Crystal & Symmetry & Case & experiment & Functional & Remark & Result \\
\hline
B3 CaTe & - & - & CaTe (Fm-3m): optical gap = 4.1 eV & RS-DDH & - & theoretical E$_{gap}$ 4.51 eV \\
Al$_2$NP & P-4m2, No. 115 & - & - & DFT-PBEsol & - & hole effective mass m$_h$* harmonically averaged over directions 0.477 m_0; isotropic shear modulus μ (Hill approximation) 62.25 GPa; aggregate Young's modulus Y (VRH) 160.6 GPa; C$_{11}$ 232.7 GPa; C$_{12}$ 75.53 GPa \\
Cd$_2$Mg$_2$SeTe$_3$ & P3m1, No. 156 & - & - & DFT (r2SCAN) & - & min. optical phonon freq. at Γ (imag. as negative) 25.04 cm^-1; one-third of the trace of the high-frequency dielectric tensor 5.861; direction-averaged n(0) 2.421 \\
MnAlF5 & Immm & +1.6% biaxial strain in the (100) plane & - & hybrid DFT (HSE06) & - & theoretical E$_{gap}$ 5.88 eV \\
NbRuCo$_2$ & P4/mmm, No. 123 & at the lattice parameters of VRuCo$_2$ & - & hybrid DFT (HSE06) & - & theoretical E$_{gap}$ 0.00 eV \\
KBaAs & F-43m, No. 216 & - & - & hybrid DFT (HSE06) & - & theoretical E$_{gap}$ 1.56 eV \\
BaPdPbSi2 & I4mm & - & - & hybrid DFT (HSE06) & - & enthalpy of formation -0.44 eV/atom \\
NOClF$_4$ & I4cm, No. 108 & P = 4.5 GPa & - & PET-OMAD-S+D3(BJ) (machine-learned potential) & without LO-TO splitting & ω$_{max}$(Γ) 2232 cm^-1 \\
Al$_2$Si$_2$AsP & Cm, No. 8 & - & - & GW (G₀W₀@r²SCAN) & - & theoretical E$_{gap}$ 1.72 eV \\
LiYPtSn & F-43m & - & - & MS2 & - & theoretical E$_{gap}$ 0.73 eV \\
V$_2$Ni$_2$PtPd & Pmm2, No. 25 & -1% (100) biaxial strain & - & CHGNet 0.3.0 (machine-learned potential) & without LO-TO splitting & ω$_{max}$(Γ) 214 cm^-1 \\
Ga$_3$AlP$_2$As$_2$ & Pmm2, No. 25 & P = 1.5 GPa & - & DFT-PBEsol & - & min. optical phonon freq. at Γ (imag. as negative) 67.25 cm^-1 \\
ZrSe$_2$ & R-3m, No. 166 & - & - & rVV10 & without LO-TO splitting & ω$_{max}$(Γ) 232 cm^-1 \\
Rb3Ag2AuCl6 & C2/m & - & - & BEEF-vdW & - & electron effective mass m* 0.66 m_0 \\
Li2ZrF6 & P-31m & - & - & PET-MAD-S 1.6 (machine-learned potential) & - & enthalpy of formation -3.71 eV/atom \\
CuRh2Pt & I-4m2 & - & - & WC & doubtful: it includes the strain energy of another functional's geometry & enthalpy of formation -0.03 eV/atom \\